DFT results

PtS5SeSn2 [Cm], ultrathin sheet, 1 layer | vdW-DF-C09 (remark: doubtful) | ionization energy 6.31 eV
Ru4Sn4Sr3 [I-43m] | r²SCAN+rVV10 | E_form -0.38 eV/atom
CdPb3S4 [Imm2], In_Pb center (5-fold site), 1 in 9 | r²SCAN+rVV10 | energy of substitution 0.40 eV
Au4PtY5 [P4/mmm] | r2SCAN | volume per atom 22.7 Å^3/atom
hexagonal Ni3Sn, (0001) surface, 8.4 Å film | r2SCAN | computed band gap E_g 0.00 eV; vs observed: bulk Ni3Sn (P63/mmc): band gap = 0 eV (a metal, no gap)
Br2Cl2Mn [P-1] | PBEsol+DMFT | maximum PM-phase persistent d-shell moment 3.242 μ_B | largest unscreened (instantaneous) d-shell local moment 3.452 μ_B
ordered NbRhAs0.25P0.75 [Pm] | PET-MAD-S 1.6 (machine-learned potential) | E_form -0.91 eV/atom
L12 MnNi3 | PBEsol | average DOS within approximately ±0.4 eV of the Fermi level 1.114 states/eV per atom | spin polarization near E_F 18.79 % | maximum spin magnetic moment on a single atom 3.050 μ_B; vs observed: ordered moment = 3.2 μB (for Mn, ordered alloy)
Cu3Se2Tl [C2/m] | HISS+SOC | computed min. direct gap 1.282 eV
ZrTaNb4W2S16 [Amm2] | GFN1-xTB (tight binding) | average DOS within approximately ±0.4 eV of the Fermi level 0.704 states/eV per atom | excess enthalpy over a mechanical mixture of Pmm2 TaNb2WS8 and Pmm2 ZrNb2WS8 -24.00 meV atom⁻¹
TbTl3 [Pm-3m], (111) surface, 5.4 Å film | r2SCAN (remark: not the ground state) | spin polarization near E_F -49.16 % | maximum spin magnetic moment on a single atom 5.821 μ_B
InO3Sc [R3], Cd_In center (site 1 of 2), 1 in 8 | HISS | computed widest band gap in the vicinity of the Fermi level 4.562 eV | computed highest occupied to lowest unoccupied eigenvalue gap 0.000 eV | total magnetization of the cell 1 μ_B | maximum spin magnetic moment on a single atom 0.156 μ_B
K2HN3C3O3 [Cmcm], neutral H_i center, 24-atom cell | TASK | total magnetization of the cell 1 μ_B | maximum spin magnetic moment on a single atom 0.343 μ_B
Hf4Se10Ta [P-3m1], As_Se center (site 1 of 5), 1 in 40 | rVV10 | energy of substitution 1.87 eV
CrMn3V4 [P4/mmm], Nb_Cr center, 1 in 4 | r2SCAN (remark: doubtful: the average over energy may be far from the value at the Fermi level itself, and can even change the other way) | average DOS within approximately ±0.4 eV of the Fermi level 0.537 states/eV per atom
AuBa3Cu2Mg3 [P-6] | PET-OMAD-S (machine-learned potential) | bulk modulus K 29 GPa
Cu5Sn [Cmmm], (100) surface, 5.7 Å film | r²SCAN+SOC | average DOS within approximately ±0.2 eV of the Fermi level 0.348 states/eV per atom
ZnN6 [C2], C substituting for N (site 6 of 8), 2.08% C | HISS (remark: doubtful: the cell isn't fully relaxed) | computed widest band gap in the vicinity of the Fermi level 3.418 eV | computed highest occupied to lowest unoccupied eigenvalue gap 3.418 eV | total magnetization of the cell 1 μ_B | maximum spin magnetic moment on a single atom 0.376 μ_B
Co4Ni5Rh2 [P1] | PBEsol | E_form 0.03 eV/atom
CrPd2Au [P4/mmm], W substituting for Cr, 1 in 8 | r²SCAN+rVV10 (remark: doubtful: it includes the strain energy of another functional's geometry) | energy of substitution 0.59 eV
AsO8VY2 [I-4m2], neutral Va_O center (next to 1 V), 36-atom cell, from the pure elements | BEEF-vdW (remark: doubtful: it includes the strain energy of another functional's geometry) | defect formation enthalpy ΔH_f 5.48 eV
AuIn2Na3 [Fd-3m], neutral In_i center, 24-atom cell, from the pure elements | PBEsol | defect formation enthalpy ΔH_f 0.67 eV
Mo3V4 [R-3m], (0001) surface, 12.4 Å film | PBEsol | computed band gap E_g 0.00 eV
La3Fe2N3P2 [I4/mmm] | PET-OMat-S (machine-learned potential) | E_form -1.25 eV/atom